DFT results

1. Mo₄Cr₃ (I4/mmm): r²SCAN largest local moment 2.21 μ_B, μ_0M_s 0.00 T, spin polarization ratio at the Fermi energy (absolute value) 0.00 %, energy of the lowest non-ferromagnetic order relative to the ferromagnetic state -140 meV per magnetic atom
2. Y2Cu2Cd (P4/mbm): r²SCAN (remark: the magnetic order is undecided) largest local moment 0.04 μ_B, μ_0M_s 0.03 T, spin polarization ratio at the Fermi energy (absolute value) 5 %
3. K2CoV2O7 (P-421m): r2SCAN+U (remark: the magnetic order is undecided) largest local moment 2.50 μ_B, μ_0M_s 0.18 T, energy of the lowest non-ferromagnetic order relative to the ferromagnetic state 0.0 meV per magnetic atom
4. Li₁₂Fe₄TaO₃(HPO₄)₃(PO₄)₄(OH) (P1): r2SCAN+U (remark: the magnetic order is undecided) largest local moment 3.46 μ_B, μ_0M_s 0.00 T, energy of the lowest non-ferromagnetic order relative to the ferromagnetic state -1 meV per magnetic atom
5. ZrMnIr (Imma): r²SCAN largest local moment 3.18 μ_B, μ_0M_s 0.00 T, spin polarization ratio at the Fermi energy (absolute value) 0.00 %, energy of the lowest non-ferromagnetic order relative to the ferromagnetic state -75 meV per magnetic atom
6. Ca₃ZnMnO₆ (R3̄c): r2SCAN+rVV10 largest local moment 2.47 μ_B, μ_0M_s 0.00 T, energy of the lowest non-ferromagnetic order relative to the ferromagnetic state -9 meV per magnetic atom; vs expt.: ordered moment 2.43 μB (for Mn, neutron powder diffraction)
7. InMoO₄ (Cmmm): r²SCAN (remark: the magnetic order is undecided) largest local moment 0.53 μ_B, μ_0M_s 0.16 T, energy of the lowest non-ferromagnetic order relative to the ferromagnetic state 1 meV per magnetic atom
8. FeIr₈ (I4/mmm): r²SCAN largest local moment 3.07 μ_B, μ_0M_s 0.17 T, spin polarization ratio at the Fermi energy (absolute value) 17 %, energy of the lowest non-ferromagnetic order relative to the ferromagnetic state 103 meV per magnetic atom
9. CaMnCl₄ (I4₁/a): r2SCAN+U+rVV10 largest local moment 4.38 μ_B, μ_0M_s 0.00 T, energy of the lowest non-ferromagnetic order relative to the ferromagnetic state -3 meV per magnetic atom
10. Cs₂MnS₂ (Ibam): r²SCAN largest local moment 4.11 μ_B, μ_0M_s 0.00 T, energy of the lowest non-ferromagnetic order relative to the ferromagnetic state -148 meV per magnetic atom
11. Zr₈Ge₇MoO₃₂ (I4̄): r²SCAN largest local moment 0.95 μ_B, μ_0M_s 0.00 T, energy of the lowest non-ferromagnetic order relative to the ferromagnetic state -1 meV per magnetic atom
12. Nd₂CoGe₂ (C2/m): r²SCAN (remark: 4f moments left out) largest local moment 1.49 μ_B, μ_0M_s 0.08 T, spin polarization ratio at the Fermi energy (absolute value) 9 %, energy of the lowest non-ferromagnetic order relative to the ferromagnetic state -22 meV per magnetic atom